DFT results

Crystal & Symmetry & Case & Theory & Energy of formation [eV/atom] & observed \\
\hline
Sc2Ni3Ga5 & Cmc21 & - & r2SCAN & -0.58 & - \\
CoTaO4 & #109 & NSP calculation & r²SCAN+rVV10 & -2.34 & - \\
HfTa2W3N3 & #59 & - & r2SCAN & -0.97 & - \\
YZr4N4 & #87 & - & r²SCAN+rVV10 & -1.81 & - \\
TlCaBr3 & #63 & - & r²SCAN+rVV10 & -1.78 & - \\
Zr10Al3Sb3 & P-62m & - & r2SCAN & -0.65 & - \\
ScPt7 & #225 & - & r2SCAN & -0.55 & - \\
Si63C & #215 & NSP calculation & HSE06 & 0.02 & - \\
Pd8Ge2As & R-3c & - & r2SCAN & -0.41 & - \\
Fe11Si5 & Pm-3m & - & r2SCAN & -0.17 & - \\
PbAu3O6 & #148 & - & r2SCAN & -0.33 & - \\
La6Fe9Al4As & #140 & - & r2SCAN & -0.32 & - \\
LiTiVO4 & #74 & - & r²SCAN+U+rVV10 & -2.84 & - \\
SrCrF4 & #140 & - & r²SCAN+U & -3.50 & - \\
Rh2SnBi & #187 & - & r2SCAN & -0.34 & - \\
Heusler alloy Ru2TiGe & - & - & r²SCAN+rVV10 & -0.78 & - \\
Cd5Al2Te8 & #119 & - & r²SCAN+rVV10 & -0.52 & - \\
Sr10O(PO4)6 & #143 & - & HSE06 & -3.00 & - \\
Ti3Pd & P4/mmm & - & r2SCAN & -0.27 & - \\
MgPdIn3 & P21/c & - & r²SCAN+rVV10 & -0.33 & - \\
monoclinic K2SnBr6 & - & - & r2SCAN & -1.37 & formation enthalpy -1214 kJ/mol (at 298 K, by solution calorimetry) \\
Ni14Pd2Si16C & #1 & NSP calculation & r2SCAN & -0.37 & - \\
HfTiZnN & Cmcm & - & r2SCAN & -1.18 & - \\
TlSmS2 & #166 & - & r²SCAN+rVV10 & -1.71 & - \\